HfTi₂IrAu₂Al₃ (space group Amm2) by r2SCAN meta-GGA -> volume 16.9 Å³/atom
Rb₃PaSn₂S₆ (space group C2/m) by r²SCAN+rVV10 -> volume 28.3 Å³/atom
Mg₄Pd₂Zn₃ (space group P3̄m1) by r2SCAN meta-GGA -> volume 16.2 Å³/atom
Rb₂Pu₃VO₁₂ (space group C2/m) by r²SCAN+U -> volume 17.4 Å³/atom
Ca2BiSbO6 (space group R-3) by r2SCAN meta-GGA -> volume 14.1 Å³/atom
BaRh₂Sn (space group R3̄m) by r2SCAN meta-GGA -> volume 25.3 Å³/atom
CdGaCl₅ (space group C2/c) by r²SCAN+rVV10 -> volume 27.3 Å³/atom
KNa₂NpO₄ (space group Fmmm) by r²SCAN+U -> volume 14.3 Å³/atom
AgInGa₂ (space group P2₁/m) by r2SCAN meta-GGA -> volume 20.4 Å³/atom
MnNi6Pt12 (space group R-3) by r2SCAN meta-GGA -> volume 14.0 Å³/atom
Ni₁₅RhAl₄ (space group P4/mmm) by r2SCAN meta-GGA -> volume 11.1 Å³/atom
ordered Cs₁.₅K₀.₅CuAs (space group Pm) by r²SCAN+rVV10 -> volume 32.2 Å³/atom
Ti₂TaAl (space group P4/mmm) by r2SCAN meta-GGA -> volume 17.0 Å³/atom
Ba2RhCu (space group R3m) by r²SCAN+rVV10 -> volume 34.5 Å³/atom
LaNi₂In₅ (space group Immm) by r2SCAN meta-GGA -> volume 21.5 Å³/atom
C8H7BrO (space group Cc) by r²SCAN+rVV10 -> volume 10.5 Å³/atom [measured: volume 11.18 Å³/atom (173 K, diffraction)]
Y2Co3Al (space group P63/mmc) by r2SCAN meta-GGA -> volume 16.8 Å³/atom
La₃CoGa (space group C2/m) by r2SCAN meta-GGA -> volume 27.0 Å³/atom
ThNi₂Zn (space group R3̄m) by r2SCAN meta-GGA -> volume 17.1 Å³/atom
MnPd₁₂Au₅ (space group C2/m) by r2SCAN meta-GGA -> volume 15.6 Å³/atom
Zr₄Ni₃Ir (space group Pmm2) by r2SCAN meta-GGA -> volume 17.1 Å³/atom
Mg₂Sc₃CrS₈ (space group R3̄m) by r2SCAN meta-GGA -> volume 20.9 Å³/atom
SrAg2Zn (space group Pnma) by r2SCAN meta-GGA -> volume 22.4 Å³/atom
SrCa₂Te₃ (space group Immm) by r²SCAN+rVV10 -> volume 33.7 Å³/atom